Computed values

With DD-r2SCANH with spin-orbit coupling, we obtain for Cu2Mg10Zn13Te24 (Pm) an excess of the smallest direct bandgap over the fundamental bandgap at the DD-r2SCANH level of 0.00 eV. Calculations on ScNi3 (01-12) (R-3m) with r2SCAN yield a work function Φ of 4.07 eV. Calculations on Cd4ZnBe3S8 (P1) with r2SCAN+rVV10 yield a calculated minimum direct energy gap of 2.75 eV. Calculations on FeW18S35 (P3m1) with r2SCAN+rVV10 yield a calculated band-gap energy of 0.19 eV. Calculations on Au18Al17AsS36 (P-3m1) with B3LYP yield a calculated band gap in the presence of spin-orbit coupling of 2.68 eV, a calculated density of 5.88 g/cm3 and a signed distance to the hull of all other phases (positive above) of 46 meV atom⁻¹. With r2SCAN, we obtain for KBa3Zn3Al2Si18 (111) (P23) a surface formation energy of 0.82 J/m². With r2SCAN, we obtain for Ni12Ge4BTe7 (R3m) a net magnetization of 0.00 μB/atom. Calculations on Ag3HgRu4O12 (C2/m) with r2SCAN yield a formation energy per atom of -0.80 eV per atom. Calculations on the (210) face of Na9O3(PO4) (P-4m2) with PBEsol (remark: perhaps lowered by a distortion) yield a surface formation energy of 0.03 J/m². Calculations on KBaCdPTe (Cmc21) with r2SCAN+rVV10 yield a bulk elastic modulus of 25 GPa. With r2SCAN, we obtain for Sr3NiCu2 (Cmcm) a net magnetization of 0.00 μB/atom. Calculations on SrZr(PO4)2 (P-1) with r2SCAN yield a formation energy per atom of -3.06 eV per atom. With HSE06 with spin-orbit coupling where it matters, averaged at 300 K, over all directions, we obtain for ZnInGaP4H4 (I-4) a direction-averaged hole mass from HSE06 of 0.68 m0. With r2SCAN+rVV10, we obtain for Na17CaMg18RhBi17 (P4mm) a calculated band-gap energy of 0.00 eV. With HSEsol, we obtain for InAl4N5 (Cmc21) a calculated minimum direct energy gap of 4.23 eV, a calculated band gap in the presence of spin-orbit coupling of 4.23 eV, a calculated density of 4.39 g/cm3 and a signed distance to the hull of all other phases (positive above) of 21 meV atom⁻¹. Measurements on Al0.8In0.2N (alloy, P63mc) find a band gap of 4.24 eV (film, along c, 300 K, spectroscopic ellipsometry) and a band gap of 4.44 eV (film, in the basal plane, 300 K, spectroscopic ellipsometry). With r2SCAN+U, we obtain for YPa3V4WSi3O28 (P1) a modulus of rigidity of 25 GPa and a Young's modulus of elasticity of 65 GPa.